Computed values

## MgGe(BO₃)₂ (R-3)
r²SCAN results
bulk modulus B0: 168 GPa

## Ni2FeF7 (P-1)
r2SCAN+U results
ΔEf: -2.4 eV atom⁻¹

## Cu4OSe (Cmc21)
r2SCAN+rVV10 results
ΔEf: -0.2 eV atom⁻¹

## SrCrSnAs₂ (R-3m)
r2SCAN+rVV10 results
ΔEf: -0.7 eV atom⁻¹

## B2 ScPt (Pm-3m)
r²SCAN results
average volume per atom: 18 A^3/atom
observed: volume 17.48 Å³/atom (diffraction)

## K₃Ta₂TcO₈F (P4/mmm)
r²SCAN results
magnetization M: 0.0 μB/atom

## BaZn₄O₅ (P1)
r²SCAN results
average volume per atom: 14 A^3/atom

## La₄Ti₅TcO₁₈ (P-3)
HSE results
D_calc: 5.63 g/cm³
energy above the convex hull of competing phases: 50 meV/atom